Computed values

compound; symmetry; case; functional; remark; result; measured
ordered Cd0.5Zn0.5Te; Pna21; -1.2% uniaxial strain along [001]; r²SCAN; -; volume 31.5 A^3/atom; -
TaTiW2; Pm-3m; -; LDA; doubtful: it includes the strain energy of another functional's geometry; E − E(Fm-3m ordering) 12.57 meV/atom; -
ordered HfSn0.5Ge0.5O4; Cmmm; -; r²SCAN; -; "transverse acoustic velocity vT in polycrystalline form 3.778 km/s; Debye temperature ΘD from the average sound velocity 554.3 K"; -
MgAgHg2Te4; Ama2; -; SOGGA; -; mean density of states in a window of roughly ±0.4 eV centred on EF 0.431 states/eV per atom; -
Ag2InF5; Cmcm; -1% biaxial strain in the (010) plane; GGA-PBEsol; -; directionally averaged hole effective mass (harmonic mean) 3.022 m0; -
NaRuFeP2; I-4m2; -; SCAN; -; volume 14.4 A^3/atom; -
FePt4Zn; P4/mmm; -4.5% biaxial strain in the (001) plane, other dimensions held; AM05; -; total magnetic moment per atom 0.54 μB/atom; -
IrCoNi4Al6; I4mm; -; OFR2; -; mean density of states in a window of roughly ±0.4 eV centred on EF 0.489 states/eV per atom; -
Ru6Cu2IrCo6; Cm; -1.6% uniaxial strain along [001]; GGA-PBEsol; not the ground state; volume 11.9 A^3/atom; -
C3H12GaN; R3m; at 6 GPa; r2SCAN+D3(BJ); doubtful; effective mass of electrons 1.59 m0; -
Ba4Rh2Au2CN; I4/mmm; -; r²SCAN; -; "elastic tensor component C33 232.9 GPa; elastic tensor component C44 13.79 GPa; VRH Poisson's ratio 0.310; speed of sound (longitudinal, polycrystalline) 3.564 km/s; transverse acoustic velocity vT in polycrystalline form 1.871 km/s; Debye temperature ΘD from the average sound velocity 211.7 K"; -
C4H8N2O4; C2/m; +2.4% shear strain between [100] and [010]; DD-RSH-CAM; -; calculated bandgap 7.12 eV; -
Pd4Cu3Sn2; C2/m; -2% biaxial strain in the (100) plane; r²SCAN; -; "longest Sn bond length in the first coordination shell 2.913 Å; εzz (z normal to the (100) plane) 2.177 %"; -
MgZn6Te7; R3m; +1.5% biaxial strain in the (11-20) plane; r²SCAN; -; effective mass of electrons 0.12 m0; -
Nb5Mo3; P4/mmm; at 15 GPa; SevenNet-0 (machine-learned potential); -; volume 16.3 A^3/atom; -
niobium monoarsenide; I41md; -1.5% uniaxial strain along [110]; PET-OMat-S (machine-learned potential); -; volume 17.7 A^3/atom; unstrained NbAs (I41md): volume = 17.39 Å³/atom (diffraction)
CrSn2O6; P42/mnm; -1.6% uniaxial strain along [110]; LDA; -; "mean density of states in a window of roughly ±0.4 eV centred on EF 0.253 states/eV per atom; spin polarization ratio near the Fermi energy 99.53 %; maximum local spin moment 1.934 μ_B"; -
InBi3Se2Te4; Imm2; -; r²SCAN; -; volume 31.4 A^3/atom; -
Ag4In3Sn3; P2/c; -; GGA-PBEsol; -; volume 23.1 A^3/atom; -
Sc5AsO4; Immm; -; r²SCAN; -; bulk modulus B 145 GPa; -
Co2PtPd; Pmmm; -; rSCAN; -; total magnetic moment per atom 1.24 μB/atom; -
Ge2N2O; Imm2; +2% biaxial strain in the (100) plane, other dimensions held; GGA-PBEsol; without LO-TO splitting; ω_max(Γ) 868 1/cm; -
YWN3; R3c; -; LDA; doubtful: it includes the strain energy of another functional's geometry; formation energy -1.35 eV/atom; -
Pb6SiSe8; F-43m; -; GGA-PBEsol; -; volume 37.9 A^3/atom; -
AuGaSTe; P3m1; -; HSE06+D3(BJ); -; calculated bandgap 0.00 eV; -
Au2GaSn2; Cmc21; -; GGA-PBEsol; without LO-TO splitting; ω_max(Γ) 201 1/cm; -
Co4PdPt; Cm; on the lattice of Co4PdNi; GGA-PBEsol; -; "mean density of states in a window of roughly ±0.2 eV centred on EF 0.938 states/eV per atom; spin polarization ratio near the Fermi energy -63.70 %; maximum local spin moment 1.784 μ_B"; -
Rb2Ag2HfS4; C222; -; HSE; -; calculated bandgap 2.87 eV; -
MnRh2Si; Fm-3m; -; r²SCAN; -; Debye temperature ΘD from the average sound velocity 402.2 K; -
ordered PdNiGe0.5Si0.5; P4mm; -; HSE; doubtful: it includes the strain energy of another functional's geometry; formation energy -0.67 eV/atom; -
CoPdNi2Si4; Pm; -1.5% biaxial strain in the (001) plane; r²SCAN; -; "longest Si bond length in the first coordination shell 2.712 Å; εzz (z normal to the (001) plane) 1.391 %"; -
ordered Cd0.2Hg0.4Zn0.4Se; R3m; -; r²SCAN; -; formation energy -0.56 eV/atom; -